Compound & Space group & Case & measured & Theory & Remark & Result \\
\hline
Ga6PN5 & P31m & +1.5% biaxial strain in the (0001) plane & - & PBEsol & without LO-TO splitting & highest Γ-point phonon frequency 626 cm-1 \\
trigonal MgPb₂S₂Se & P3̄m1 & +3% (0001) biaxial strain, out-of-plane dimension fixed & - & SevenNet-l3i5 (machine-learned potential) & without LO-TO splitting & highest Γ-point phonon frequency 222 cm-1 \\
WMoP3As & Cm & - & - & TPSS & - & mean density of states in a window of roughly ±0.2 eV centred on E_F 0.178 states/eV per atom \\
trigonal MoWN₂ & P3̄m1 & +2.4% (0001) biaxial strain, out-of-plane dimension fixed & - & PBEsol & - & computed band gap E_g 0.0 eV \\
tetragonal AgNaSe & P4/nmm & (001) plane strained biaxially by +1.5% & - & LDA & - & lowest ω_opt(Γ) (< 0 if imaginary) 59.57 cm-1 \\
orthorhombic titanium monosilicide & Cmmm & - & TiSi (orthorhombic, Pnma): density 4.34 g/cm³ (printed as specific gravity) & PBE & - & lattice constant a 3.657 angstrom; b 4.189 angstrom; c-axis lattice parameter 3.811 angstrom; volumetric mass density 4.320 g/cc; nearest-neighbor distance averaged over all atoms 2.641 angstrom \\
monoclinic TaZrSi₄ & C2/m & - & - & r²SCAN & - & volume 16 Å^3/atom \\
orthorhombic Zn₃MgS₄ & Pmm2 & +3% (001) biaxial strain, out-of-plane dimension fixed & - & PBE & - & hole effective mass m_h* harmonically averaged over directions 0.472 m0; strain-induced change in total energy 15.04 meV atom⁻¹; average in-plane normal stress (+ tensile, − compressive) 3.767 GPa \\
trigonal GeSiCSn & P3m1 & (0001) plane strained biaxially by +2.4% & - & PBE & - & relative change in the (0001) interplanar spacing -0.697 % \\
wurtzite InSb & P63mc & -1.5% biaxial strain in the (0001) plane & unstrained InSb (zincblende, F-43m): highest zone-centre phonon 179.6 cm⁻¹ (300 K, polarized micro-Raman) & PET-OMAD-S+D3(BJ) (machine-learned potential) & without LO-TO splitting & highest Γ-point phonon frequency 187 cm-1 \\
orthorhombic VGaS₄ & Cmmm & - & - & PET-OMAD-S (machine-learned potential) & - & volume 18 Å^3/atom \\
rhombohedral AlInNSb & R3m & - & - & PBEsol & - & volume 21 Å^3/atom \\
trigonal MoSSe & P3̄m1 & - & - & optB88-vdW & - & formation energy per atom -0.9 eV per atom \\
Mg3Sb2 & P-3m1 & - & volume 26.18 Å³/atom (diffraction) & LDA & - & volume 25 Å^3/atom \\
orthorhombic Ni₄Pt₂FeMn & Pmm2 & - & - & PBE & - & magnetic moment per atom 1.2 Bohr magnetons per atom \\
rhombohedral SnGe₃ & R3m & -0.5% uniaxial strain parallel to [112̄0] & - & r²SCAN & - & lattice constant a 4.179 angstrom; c-axis lattice parameter 20.51 angstrom; volumetric mass density 5.423 g/cc; nearest-neighbor distance averaged over all atoms 2.507 angstrom; minimum first-shell coordination distance d_min of Ge 2.455 angstrom; distance from germanium to the furthest atom in its first coordination sphere 2.653 angstrom \\